Calculations on CdH2 [Fm-3m] with GGA-PBE yield a density of states within about 0.2 eV of the Fermi level of 0.293 states/eV per atom and a mean Fermi velocity of 5.500 10⁵ m/s.
Calculations on ZnO [F-43m] with GGA-PBEsol (remark: without LO-TO splitting) yield a highest zone-center phonon frequency of 386 cm⁻¹. Measurements on ZnO (P63mc) find a highest zone-centre phonon of 552 cm⁻¹ (the silent B1 mode, at 10 K, by inelastic neutron scattering, on a single crystal).
Calculations on trigonal YLuO3 [P3m1, no. 156] (+1% equibiaxial strain in (0001)) with GGA-PBE yield a calculated band gap of 4.06 eV.
With r2SCAN meta-GGA, we obtain for orthorhombic FeCrBAs [Pmn21, no. 31] (using the CrFeBP cell parameters) a net magnetic moment of 0.65 μB per atom.
Calculations on Li2NbVF6 [R3] (+2.25% shear strain between [0001] and [11-20]) with GGA-PBEsol (remark: doubtful) yield a calculated band gap of 0.39 eV.
With r²SCAN+D3(BJ), we obtain for cubic ytterbium [Im-3m, no. 229] a density of states within about 0.2 eV of the Fermi level of 0.752 states/eV per atom and a mean Fermi velocity of 3.860 10⁵ m/s.
With GGA-PBEsol, we obtain for ZrSnS4 [P-4m2] (at 4 GPa) (remark: doubtful) a density of states within about 0.2 eV of the Fermi level of 0.105 states/eV per atom.
With PBE+U, we obtain for monoclinic VSr2As2O9 [Cc, no. 9] a largest spin moment on one atom of 1.060 μB.
Calculations on α-germanium selenide with rev-vdW-DF2 yield a longest distance from Ge to its first shell of neighbours of 2.613 Å.
Calculations on tetragonal Pt2NiRu [P4/mmm, no. 123] with PET-OMat-S (machine-learned potential) yield a lowest optical phonon at the zone centre (negative if imaginary) of 106.3 cm⁻¹.
With rigid-ion Morse (force field), we obtain for tetragonal barium zirconate [I4/mcm, no. 140] (uniaxially strained by -1.5% along [001]) (remark: doubtful: the result may have an error that comes from the set-up or the analysis; without LO-TO splitting) a highest zone-center phonon frequency of 898 cm⁻¹. Experimentally, unstrained BaZrO3 (cubic perovskite, Pm-3m) has a highest zone-centre phonon of 516 cm⁻¹ (single crystal, infrared reflectivity with Kramers-Kronig analysis).
With GGA-PBEsol, we obtain for monoclinic ordered Hf0.5Ti0.5Si [P21/m, no. 11] (uniaxially strained by -0.8% along [001]) a density of states within about 0.2 eV of the Fermi level of 0.268 states/eV per atom, an energy relative to the unstrained cell of 0.556 meV/atom and a uniaxial stress, positive in tension of -1.436 GPa.